Calculations on the (100) surface plane of α-ScO(OH) (Pnma) with r2SCAN+rVV10 yield a surface energy per unit area of 1.0 J/m^2.
Calculations on the (010) surface of RbCuO2 (Cmcm) with DFT-r2SCAN yield a surface energy per unit area of 0.3 J/m^2.
Experiment gives TbCrO3 (Pnma) a band gap of 3.27 eV (powder, UV-Vis diffuse reflectance). With DFT-HSE06, we obtain for TbCrO₃ (Pnma) (remark: 4f levels left out) a calculated Eg^dir of 4.51 eV.
With DFT-PBEsol, we obtain for MgRhSb (F-43m) a mean atomic volume of 20 A^3/atom.
Calculations on InAlTe₃ (Cm) with r2SCAN+rVV10 yield a density ρ of 5.14 g/cm³, an energy relative to the most stable decomposition products of 10 meV atom⁻¹ and a cohesive energy of the solid of 3.24 eV atom⁻¹.
With r2SCAN+rVV10, we obtain for a (100)-oriented GeAsSe surface (C2/m) a VBM depth below vacuum of 5.0 eV.
With DFT-r2SCAN, we obtain for Cr₂B (I4/mcm) a formation energy per atom of -0.2 eV atom⁻¹.
With DFT-r2SCAN, we obtain for Zn₂SnS₄ (I4̄) a modulus of rigidity of 26 GPa and an E-modulus of 65 GPa.
Calculations on CeRhGe (Pnma) with DFT-r2SCAN yield a density ρ of 8.96 g/cm³, an energy relative to the most stable decomposition products of 25 meV atom⁻¹, a cohesive energy of the solid of 5.38 eV atom⁻¹ and an electronic DOS g(EF) of 0.45 per eV per atom.
Calculations on ordered Mg₀.₅Hg₀.₅Te (Pmn2₁) with r2SCAN+rVV10 yield a density ρ of 5.86 g/cm³, an energy relative to the most stable decomposition products of 12 meV atom⁻¹ and a cohesive energy of the solid of 2.47 eV atom⁻¹.
Calculations on LuB₂C (Pbam) with DFT-r2SCAN yield a net magnetization of 0.0 μB/atom.
Calculations on RbCr₃S₅ (C2/m) with r2SCAN+DMFT at 600 K with a fixed double counting, paramagnetic yield a largest equal-time local moment along one axis in DMFT of 3.27 μ_B and a maximum persistent local magnetic moment along one axis in the paramagnetic state (DMFT) of 3.00 μ_B.
Calculations on SrAl₂O₄ (C2) with derived from AFQMC on cohesion (with the RPA's size correction) yield a cohesive energy gain due to electron correlation of 1.74 eV atom⁻¹.
When LaSb (Fm-3m) is measured, the bulk modulus is 71.5 GPa. With a learned potential, Reuss's bound at 300 K, on a structure that the potential relaxed and DFT didn't, we obtain for rock-salt LaSb (Fm3̄m) a Reuss bulk modulus at room temperature from a machine-learning interatomic potential of 58.5 GPa.
With DFT-r2SCAN, we obtain for LiCdBO₃ (P1̄) a bulk modulus B of 87 GPa.
Calculations on Rb₃BAs₂ (C2/c) with DFT-HSE06 yield a calculated E_gap of 2.0 eV.